DFT results

ScTiAg in P4/nmm by PET-OMAD-S (machine-learned potential) → lowest optical phonon at the zone centre (negative if imaginary) 79.62 cm⁻¹
magnesium boronitride in P4/mmm, started as Pmmm by rSCAN → formation energy -1.0 eV/atom
CsLi2Sb in Amm2 by HSE06 hybrid DFT → formation energy -0.6 eV/atom
Sr₆Ag₃AlSn₂ in C2, +2% uniaxial strain along [001], other dimensions held by DFT (PBEsol) → mean distance to the nearest neighbour 3.053 Å, shortest distance from Ag to its first shell of neighbours 2.721 Å, longest distance from Ag to its first shell of neighbours 2.957 Å
titanium(IV) oxide in Fd3̄m by PBEsol+U → volume 25 Å³/atom [experiment: TiO2 (P42/mnm): volume 10.39 Å³/atom (diffraction)]
Sr2AgGa3 in Pmm2 by SCAN → density of states within about 0.2 eV of the Fermi level 0.547 states/eV per atom
HgZn2Te3 in P3m1, +3.6% shear strain between [1-100] and [11-20] by DFT (PBEsol) (remark: without LO-TO splitting) → highest zone-center phonon 185 cm-1
ordered Sn₀.₅Ge₀.₅As in Cm by PBEsol+D3(BJ) (remark: doubtful: it includes the strain energy of another functional's geometry) → energy of mixing from GeAs and SnAs in the C2/m structure 11.28 meV/atom
EuZn in P4/mmm by HISS → volume 28 Å³/atom [experiment: EuZn (Pm-3m): volume 27.61 Å³/atom (diffraction)]
AgZnScSe₃ in Cm by DFT (PBEsol) (remark: doubtful) → hole mass (harmonic mean over directions) 0.835 m_e
BaGeN₂ in P4/nmm by SevenNet-0 (machine-learned potential) → elastic constant C11 118.7 GPa, elastic constant C12 126.2 GPa, elastic constant C13 55.35 GPa, elastic constant C33 118.6 GPa, elastic constant C44 34.48 GPa
B1 zinc monoxide, -0.5% uniaxial strain along [111] by r2SCAN+D4 → volume 10 Å³/atom [experiment: unstrained ZnO (P63mc): volume 11.90 Å³/atom (293 K, diffraction)]
ErIrSi₃ in I4mm by r2SCAN meta-GGA → computed band gap 0.0 eV
HfTaSe2Te2 in P2/m by HSE06+D3(BJ) → computed band gap 0.0 eV
metacinnabar (mercury(II) sulfide), +0.5% uniaxial strain along [001] by SCAN → energy relative to the unstrained cell 0.010 meV/atom, uniaxial stress, positive in tension 0.101 GPa
MgYAu₂ in Fm3̄m by DFT-LDA → formation energy -0.8 eV/atom
ordered SrSe₀.₅S₀.₅ in P4/mmm by PET-OMat-S (machine-learned potential) → volume 30 Å³/atom
ordered MgSn₀.₅Ge₀.₅O₃ in R3 by DFT (PBEsol) → birefringence (extraordinary less ordinary index) -0.101
AuPd in P3m1 by r2SCAN meta-GGA → resistivity from phonons at 300 K (in the basal plane) 8.346 μΩ cm, resistivity from phonons at 300 K (along c) 9.754 μΩ cm, electron-phonon coupling constant λ 0.209, electrons' mean free path at 300 K 15.34 nm [experiment: AuPd (alloy, Fm-3m): resistivity 23.53 μΩ cm (293 K, recommended value from a critical evaluation of measurements)]
cadmium monosulfide in R3m, +1.5% biaxial strain in the (0001) plane by r2SCAN meta-GGA → lowest optical phonon at the zone centre (negative if imaginary) 30.55 cm⁻¹
ordered CdSiP₁.₅Sb₀.₅ in C2, on the lattice of Cd2Si2P3As by r2SCAN meta-GGA → lowest optical phonon at the zone centre (negative if imaginary) 51.15 cm⁻¹
TiGe in Cmcm by MACE-MPA-0 (machine-learned potential) → lowest optical phonon at the zone centre (negative if imaginary) 111.8 cm⁻¹
Nb6Cr in C2/m, -0.5% uniaxial strain along [100] by r2SCAN meta-GGA → longest distance from Nb to its first shell of neighbours 3.384 Å, mean transverse strain 0.232 %
ordered Zr₂Si₀.₅Ge₀.₅ in Imma by PET-OMat-S (machine-learned potential) → shear modulus (Hill average) 41.92 GPa, Young's modulus (Hill average) 111.7 GPa, Poisson's ratio (Hill average) 0.332, longitudinal speed of sound in a polycrystal 5.091 km/s, transverse speed of sound in a polycrystal 2.551 km/s, elastic Debye temperature 313.8 K